{"compound": "Fe1 Pd6 Ta1", "space_group": "P4/mmm, tetragonal", "method": "r²SCAN", "shear modulus [GPa]": 77, "Young's modulus E [GPa]": 205}
{"compound": "O13 Ra3 V4", "space_group": "C2/c, monoclinic", "method": "HSE", "computed band gap [eV]": 4.55}
{"compound": "orthorhombic MnGeN2", "method": "r²SCAN", "E_f [eV atom⁻¹]": -0.40}
{"compound": "Ce1 Fe9 Si4", "space_group": "I4/mcm, tetragonal", "method": "r²SCAN", "maximum atomic magnetic moment μ_max [μB]": 2.51, "μ_0M_s [T]": 1.27, "magnitude of the spin polarization at the Fermi level [%]": 14, "lab value": "saturation moment per atom 0.4071 μB (tetragonal, ordered NaZn13-derived, 10 K, SQUID magnetometry at 7 T)"}
{"compound": "Nb2 O9 Sn3 Zn1", "space_group": "Cm, monoclinic", "method": "r²SCAN", "E_f [eV atom⁻¹]": -2.07}
{"compound": "monoclinic Cu2GeS3", "system": "Cd interstitial defect (Cd(i))", "method": "r2SCAN, against HSE06's band edges", "EC − ED [eV]": 0.73, "deepest defect level measured from the nearest band edge [eV]": 0.47}
{"compound": "As15 Pd1 Zr16", "space_group": "Im-3m, cubic", "method": "r²SCAN", "E_f [eV atom⁻¹]": -1.23}
{"compound": "Ta1 V1", "space_group": "Cmmm, orthorhombic", "method": "r²SCAN", "shear modulus [GPa]": 67, "Young's modulus E [GPa]": 177}
{"compound": "Se1 Si2", "space_group": "Cmcm, orthorhombic", "method": "optB86b-vdW", "average volume per atom [A^3/atom]": 22.9}
{"compound": "Au13 Pd3(1 0 0) surface", "space_group": "Amm2, orthorhombic", "method": "r²SCAN", "specific surface energy [J/m²]": 1.17}
{"compound": "TiNb3Sn2C2", "space_group": "P3m1", "system": "interstitial He", "method": "r²SCAN", "change in the cell's net magnetic moment due to a single helium interstitial [μB]": 0.00}
{"compound": "InGaS3", "space_group": "P61", "method": "HSE", "HSE06 hole complexity factor": 2.5, "minimum effective mass of holes over all directions at the HSE06 level [m0]": 1.80, "HSE06 hole effective mass along the heaviest direction [m0]": 4.62, "HSE06 minimum direct VB1–VB2 splitting near the VBM [eV]": 0.01, "assured hole complexity factor calculated with the HSE06 hybrid functional": 2.4, "assured hole DOS mass mdh calculated with the HSE06 hybrid functional [m0]": 4.88}
{"compound": "C1 Pb1 Zr3", "space_group": "Cmcm, orthorhombic", "method": "r2SCAN+rVV10", "average volume per atom [A^3/atom]": 19.3}
{"compound": "O6 Ti2 Zr1", "space_group": "P1, triclinic", "method": "r²SCAN", "average volume per atom [A^3/atom]": 10.9}
{"compound": "C1 N3 Zr4", "space_group": "R-3m, rhombohedral", "system": "dilute As impurity", "method": "r²SCAN", "enthalpy of solution of As [eV]": 0.81, "enthalpy of solution of As at saturation [eV]": 3.07, "change in crystal volume on incorporating a single arsenic impurity [Å^3]": 13.3}
{"compound": "Ga3 Zr1(1 1 2) surface", "space_group": "I4/mmm, tetragonal", "method": "r²SCAN", "specific surface energy [J/m²]": 1.32}
{"compound": "Cu4 S3 Te1", "space_group": "Pmn2_1, orthorhombic", "method": "r²SCAN", "average volume per atom [A^3/atom]": 18.9}
{"compound": "RhSn8Ge15O48", "space_group": "P1", "method": "r²SCAN", "E_f [eV atom⁻¹]": -1.68}
{"compound": "U2RhGa3", "space_group": "P63/mmc", "method": "r²SCAN", "magnetization M [μB/atom]": 0.00}
{"compound": "K1 O2 Sm1", "space_group": "R-3m, rhombohedral", "system": "O vacancy (V(O))", "method": "r2SCAN, against HSE06's band edges", "remark": "4f levels left out", "oxygen-vacancy donor ionization energy (EC − ED) [eV]": 1.04, "deepest defect level measured from the nearest band edge [eV]": 2.61}
{"compound": "BaSi2O5", "space_group": "C2/c", "method": "r²SCAN", "average volume per atom [A^3/atom]": 15.3, "lab value": "volume 15.19 Å³/atom (diffraction)"}
{"compound": "F1 In18 N17 Ti36", "space_group": "P-3m1, trigonal", "system": "spin-paired calculation", "method": "r²SCAN", "E_f [eV atom⁻¹]": -1.19}
{"compound": "Cd1 Ge1 In2 N4", "space_group": "I-42m, tetragonal", "method": "QSGW", "QSGW direct band gap [eV]": 1.79}
{"compound": "Hg1 Mg1 Se4 Zn2", "space_group": "I-42m, tetragonal", "method": "r2SCAN+rVV10", "hydrogenic donor binding energy [meV]": 16.7, "orbit radius of a donor electron in the hydrogenic model [Å]": 40.2, "ε_static (point-charge screening)": 10.7}
{"compound": "Sc1 Si1 Sm1", "space_group": "I4/mmm, tetragonal", "method": "r²SCAN", "remark": "4f levels left out", "computed band gap [eV]": 0.00}
{"compound": "Cl1 Ir2 Y4", "space_group": "R-3m, rhombohedral", "method": "r2SCAN+D4", "E_f [eV atom⁻¹]": -1.00}
{"compound": "Ba1 O2 Zn1", "space_group": "Cmcm, orthorhombic", "method": "r2SCAN+rVV10", "shear modulus [GPa]": 50, "Young's modulus E [GPa]": 130}
{"compound": "cubic perovskite BaPuO3", "method": "r2SCAN+rVV10", "maximum atomic magnetic moment μ_max [μB]": 3.58, "μ_0M_s [T]": 0.00, "E(lowest non-FM order) − E(FM) [meV per magnetic atom]": -39}
{"compound": "HfGe2", "space_group": "Cmcm", "method": "r2SCAN+rVV10", "computed band gap [eV]": 0.00, "lab value": "band gap 0 eV (a metal, no gap)"}
{"compound": "B1 F4 Tl1", "space_group": "Pnma, orthorhombic", "method": "DD-RSH-CAM with spin-orbit coupling", "computed difference between the lowest direct and fundamental band gaps (E_dir − Eg) in DD-RSH-CAM [eV]": 0.03}
{"compound": "Ca3Ta2O8", "space_group": "I41/a", "system": "interstitial H", "method": "the study of a defect (r2SCAN, against HSE06's band edges)", "E_form (mid-gap Fermi level, growth conditions favoring the defect) [eV]": 0.41}
{"compound": "Br3 Gd1 I3 Na3", "space_group": "R3, rhombohedral", "method": "r2SCAN+rVV10", "shear modulus [GPa]": 8, "Young's modulus E [GPa]": 21}